Simulation summary

ilmenite-type NiTiO3, pressure: 8 GPa by DFT (r2SCAN) => magnetic moment 0.40 μB/atom [observed: NiTiO3 (R-3) at ambient pressure: saturation moment per atom 0.446 μB (in a saturating field, 1.5 K, pulsed-field magnetisation)]
GdNiO2 (P4/mmm) by r2SCAN+SOC => magnetic moment 1.98 μB/atom
VCrIr6 (P4/mmm) by mTASK => magnetic moment 0.25 μB/atom
Mn2Co3Zn (P-3m1) by BLYP => magnetic moment 1.26 μB/atom
SmMnGe (P4/nmm) by DFT (PBEsol) => magnetic moment 2.73 μB/atom
antifluorite K2ReCl6 (Fm-3m) by MS2 (remark: not the ground state) => magnetic moment 0.33 μB/atom
γ-MnO2 (C2/m) by HISS (remark: not the ground state) => magnetic moment 1.00 μB/atom
V2MoSe6 (P-6m2), +2% uniaxial strain along [11-20] by hybrid DFT (HSE06) => magnetic moment 0.22 μB/atom
Co3Ni3Sn2 (Pm) by hybrid DFT (HSE06) => magnetic moment 0.72 μB/atom
ZrCo2Al (Fm-3m), on the lattice of ZrCo2Ga by DFT (LDA) => magnetic moment 0.00 μB/atom [observed: unstrained ZrCo2Al (Fm-3m): saturation moment per atom 0.1975 μB]
RhNi7 (Fm-3m), -2.4% biaxial strain parallel to (001) by DFT (PBEsol) => magnetic moment 0.63 μB/atom
Fe2Co5Ni (I4/mmm) by BEEF-vdW => magnetic moment 1.76 μB/atom
MnNb2O6 (P42/mnm) by DFT (PBEsol) => magnetic moment 0.56 μB/atom
CoGa2O6 (Pnnm) by DFT (r2SCAN) => magnetic moment 0.33 μB/atom
Ni3PtAu2Cu9 (Cm) by HISS => magnetic moment 0.20 μB/atom
TiP (I41md) by r2SCAN+SOC => magnetic moment 0.36 μB/atom